Computed values

## SiC in P-6m2, +1.2% biaxial strain in the (0001) plane
LDA results
atomic volume: 13.6 A^3/atom
lab value: unstrained SiC (R3m): volume 10.36 Å³/atom (diffraction)

## Sn2LaKSe6 in #123
PET-OMat-S (machine-learned potential) results
bulk modulus B0: 43 GPa

## SnZnAu2Te4 in #121
PET-OMat-S (machine-learned potential) results
formation energy per atom: -0.19 eV atom⁻¹

## Ga3TiO6 in #146
vdW-DF-cx results
atomic volume: 10.3 A^3/atom

## ReMoSe4, 2D sheet, +1.6% uniaxial strain in its plane, at right angles to a shortest lattice vector, other dimensions held
SevenNet-0 (machine-learned potential) results
strain energy Es: 1.660 meV atom⁻¹
uniaxial stress (tension positive): 1.022 N/m

## CuHgMnF6 in P-31c
r2SCAN results
maximum atom-resolved spin moment: 4.510 Bohr magnetons

## KBBF (KBe2BO3F2) in R32
PBE results
calculated min. direct gap: 6.044 eV
lab value: optical gap 8.43 eV (UV absorption edge)

## Ge3TiO8 in #12, on the lattice of Ge3SiO8
PBEsol results
lowest optical phonon frequency at Γ (imaginary shown as negative): 89.77 cm⁻¹
mean electronic dielectric constant ε∞: 4.915
n∞ (orientational average): 2.217

## GeSiO4 in #4
revPBE results
remark: doubtful: it includes the strain energy of another functional's geometry
formation energy per atom: -2.07 eV atom⁻¹

## La2Cl3I3 in #38
PBE+D3(BJ) results
longest center-to-vertex distance in the I coordination polyhedron: 3.896 Å

## Ga3In2N5 in #5
PBE+D3 results
electron band mass: 0.07 m_0

## Al4GaP2Sb3 in #160, -0.75% biaxial strain in the (10-10) plane
PET-MAD-S 1.6 (machine-learned potential) results
atomic volume: 25.3 A^3/atom